Computed values

We ran HSE on Cs3Bi2PuTe6 (space group C2/m) and found that its theoretical band gap is 2.13 eV.
We ran HSE on NiIrSbO6 (space group P42nm) and found that its theoretical band gap is 1.70 eV.
We ran r2SCAN+U on CsRb2NpF6 (space group C2/m) and found that its theoretical band gap is 1.35 eV.
We ran r2SCAN+U on CoP4O11 (space group P21/c) and found that its theoretical band gap is 4.01 eV.
We ran HSE on CaPdNpO6 (space group P-31c) and found that its theoretical band gap is 3.06 eV.
When ZnSc2Se4 (space group Fd-3m) is calculated with HSE, the theoretical band gap is 1.01 eV. Measurements on it find a band gap of 1.35 eV (powder, diffuse reflectance).
When MnRhSi (space group Pnma) is calculated with r²SCAN, the theoretical band gap is 0.00 eV.
When La2Ir2Ge (space group C2/c) is calculated with HSE, the theoretical band gap is 0.00 eV.
When LiNp2MoO8 (space group Cmmm) is calculated with HSE, the theoretical band gap is 1.16 eV.
We ran HSE on C3H7BaN3O3S3 (space group P21/c) and found that its theoretical band gap is 3.58 eV.
We ran HSE on MnGe2O6 (space group C2/c) and found that its theoretical band gap is 3.31 eV.
We ran r²SCAN on MnRh3Ge2 (space group P63/mmc) and found that its theoretical band gap is 0.00 eV.
We ran r²SCAN on ZnInON (space group Pca21) and found that its theoretical band gap is 0.52 eV.
When ZnBeS2 (space group P-4m2) is calculated with r²SCAN, the theoretical band gap is 3.52 eV.
We ran r²SCAN on Nb4NiRh4 (space group I4/mmm) and found that its theoretical band gap is 0.00 eV.
We ran HSE on MnH2P3O10·2H2O (space group P2/c) and found that its theoretical band gap is 3.55 eV.